[DFT-r2SCAN] BaF₄O₂W (P2/c, monoclinic): electron density of states mass = 11 m_e, effective density of conduction states at 300 K = 9.5e+20 per cm³, distance to the next conduction band = 0.00 eV, hole mass = 33 m_e, hole density of states mass = 13 m_e, effective density of valence states at 300 K = 1.2e+21 per cm³
[r²SCAN+rVV10] AuCl₆Fr₂Tl (Fm3̄m, cubic): volume = 29.6 Å³ per atom
[DFT-r2SCAN] ClGa₃Li₄O₁₂Si₃ (P4̄3n, cubic): calculated band gap = 5.25 eV
[r²SCAN+U] Br₅IRb₂U (Cm, monoclinic): site moments (U) = 1.97 μB
[r²SCAN+rVV10] F₅V (P2₁, monoclinic): electron density of states mass = 15 m_e, effective density of conduction states at 300 K = 1.5e+21 per cm³, distance to the next conduction band = 0.00 eV, hole mass = 30 m_e, hole density of states mass = 23 m_e, effective density of valence states at 300 K = 2.8e+21 per cm³
[r²SCAN+rVV10] C₃₂H₃₆N₂O₄S₂ (P1̄, triclinic): hole mass (along [110]) = 1.1 m_e, hole mass (at 5° from [1−10]) = 16 m_e
[DFT-r2SCAN] CuScSe₃Sr (Cmcm, orthorhombic): formation energy = -1.69 eV per atom
[DFT-r2SCAN] CaCeH₅ (I4₁md, tetragonal): states at the Fermi level = 0.15 per eV per atom
[r²SCAN+rVV10] S₂Sr₃Te (Immm, orthorhombic): hole mass (along a) = 0.27 m_e, hole mass (along c) = 1.1 m_e, hole mass (along b) = 1.6 m_e
[DFT-r2SCAN] YMoGe3 (P63/mmc): resistivity times mean free path along worst axis = 51.0 ×10⁻¹⁶ Ω m²
[DFT-r2SCAN] Pt₃Rh₈ (C2/m, monoclinic): electrons per atom (filled shells, Rh 4d) = 8.2, band centre from the Fermi level (filled shells, Rh 4d) = -3.02 eV, electrons per atom (filled shells, Pt 5d) = 8.8, band centre from the Fermi level (filled shells, Pt 5d) = -4.01 eV
[r²SCAN+rVV10] S₃SnZr (P2₁/m, monoclinic): field gradient Vzz (Zr) = 3.48 ×10²¹ V/m², field gradient's asymmetry (Zr) = 0.32, quadrupole coupling size (Zr) = 14.8 MHz, highest NQR line (Zr) = 4.36 MHz, field gradient Vzz (Sn) = 11.2 ×10²¹ V/m², field gradient's asymmetry (Sn) = 0.80
[DFT-r2SCAN] AuNiZn₂ (I4/mmm, tetragonal): states at Fermi level with spin-orbit coupling = 0.31 per eV per atom
[r²SCAN+rVV10] Ni2CoSe6 (C2/m): resistivity times mean free path along worst axis = 56.5 ×10⁻¹⁶ Ω m²
[DFT-HSE06] Cl₂Cu₂O₅Te₂ (P4̄, tetragonal): sizes of the largest moments within atomic spheres (Cu) = 0.72 μB; vs experiment: ordered moment = 0.88 μB (single crystal, for Cu, 2 K, single-crystal neutron diffraction with polarimetry)
[r²SCAN shifted to the HSE06 gap] Ba₂HN (R3̄m, rhombohedral): refractive index at long wavelengths = 2.37, electronic permittivity = 5.62, refractive index at 589 nm = 2.69, birefringence at long wavelengths = 0.008, birefringence at 589 nm = 0.003, onset of direct absorption at 1 per μm = 2.26 eV
[r²SCAN + SOC] C₈H₉Cl₂NO₄ (P1̄, triclinic): valence spin splitting = 0.00 meV, valence spin splitting coefficient α = 0.00 eV Å, conduction spin splitting = 0.00 meV, conduction spin splitting coefficient α = 0.00 eV Å
[DFT-r2SCAN] ScMg3 (Pm-3m): permittivity at 633 nm (ε1) = -4.2, permittivity at 633 nm (ε2) = 11
[r²SCAN+rVV10] BiLa₅Sb₄ (Immm, orthorhombic): field gradient Vzz (Bi) = -1.66 ×10²¹ V/m², field gradient's asymmetry (Bi) = 0.14, quadrupole coupling size (Bi) = 17.0 MHz, highest NQR line (Bi) = 2.82 MHz
[DFT-r2SCAN] Ag₅Mg (R32, rhombohedral): electrons per atom (filled shells, Ag 4d) = 9.9, band centre from the Fermi level (filled shells, Ag 4d) = -4.93 eV
[DFT-r2SCAN] Ni₂RhZn₄ (I4/mmm, tetragonal): colour CIELAB (L*) = 83, colour CIELAB (a*) = -1, colour CIELAB (b*) = 13, colour CIELAB (C*) = 13
[DFT-r2SCAN] Au₈Mg₂Ni (Immm, orthorhombic): nearest neighbours (Ni–Au) = 2.51 Å, nearest neighbours (Mg–Au) = 2.76 Å
[DFT-r2SCAN] ILiNa₄O₆ (C2/m, monoclinic): r2SCAN gap without the coupling = 2.96 eV
[DFT-r2SCAN] CsCl-type RhIn (Pm-3m): unscreened plasma energy of free electrons = 5.06 eV, lowest plasmon = 12.87 eV, plasmonic quality −ε1/ε2 at 633 nm = 0.02, sunlight absorbed by an opaque piece = 47 %, daylight through a 10 nm film = 33 %, mean interband ε2 from 800 to 2500 nm = 19